Computed values

* tetragonal ordered ZnTe0.5Se0.25S0.25 (#111): PBEsol+D3(BJ) compression modulus 58 GPa
* ZrSe2 (P63/mmc), sheet, 2 layers: LDA ionisation energy 6.25 eV; vs observed: ZrSe2 (P-3m1): ionisation energy 6.12 eV (single crystal, (001) face, photoemission)
* monoclinic ordered Ga0.875Al0.125P0.375As0.625 (#6): PET-MAD-S 1.6 (machine-learned potential) enthalpy of formation -0.49 eV per atom
* trigonal In2GaS4 (#156): r²SCAN+D3(BJ) D(E) averaged from about 0.4 eV below to about 0.4 eV above E_F 0.353 states/eV per atom
* monoclinic LiAg3Cl4(100) surface (#12), 19.1 Å film: HSE06@PBE calculated E_g (direct) 3.020 eV
* rhombohedral GeSb2Te4 (#166), point defect As_Te (next to 3 Sb and 3 Te), 1 in 16: PBEsol D(E) averaged from about 0.4 eV below to about 0.4 eV above E_F 0.391 states/eV per atom
* tetragonal ordered Al0.5Ga0.5N (#123): MS2 cell volume per atom 9.0 A^3/atom
* monoclinic NbMoSe4 (#8), ultrathin sheet, 3 layers: PBE+D3(BJ) electron work function 5.52 eV
* monoclinic ordered Ge0.25Si0.75 (#5), point defect Sb_Ge, 25% Sb: PBE unit cell dimension a 9.557 Å, lattice parameter b 6.806 Å, c 6.799 Å, average distance from the dopant site to its 4 nearest neighbors 2.648 Å, relative variation of the volume per atom 2.811 %
* CuAu-ordered GaAs0.5Sb0.5 (#115), point defect Sb_As^{×}, 32-atom cell, from the pure elements: PET-MAD-S 1.6 (machine-learned potential) E_f 0.36 eV
* orthorhombic ordered Ge0.25Si0.75O2 (#65), point defect Al_Si (site 2 of 2), 1 in 6: PBEsol unit cell dimension a 6.012 Å, lattice parameter b 6.101 Å, c 5.496 Å, average distance from the dopant site to its 6 nearest neighbors 1.869 Å, relative variation of the volume per atom 1.936 %
* orthorhombic Na2LiN3O6(010) surface (#44), 15.4 Å film: PBEsol ionisation energy 5.03 eV
* orthorhombic Ti3MoCo2 (#42): PBE unit cell dimension a 4.952 Å, lattice parameter b 8.594 Å, c 8.107 Å, density 6.882 g/cm³, average nearest-neighbor distance ⟨d_NN⟩ 2.515 Å, shortest interatomic distance 2.476 Å
* Zr3S4Se2, point defect V_Zr^{×} (site 2 of 2) in a sheet, 27-atom cell: HSE06 calculated maximum gap around the Fermi energy 0.855 eV, calculated energy gap between occupied and unoccupied states 0.000 eV, largest single-site spin moment (m_max) 0.498 Bohr magnetons
* Ge5Si2C5 (Pm), neutral Si vacancy (3-fold site), 24-atom cell, from the pure elements: PBEsol (remark: doubtful) E_f 0.82 eV
* ferroelectric orthorhombic HfO2(100) surface, 10.4 Å film: AM05 conduction band minimum below the vacuum level 2.85 eV; vs observed: HfO2 (phase not stated): electron affinity 2.5 eV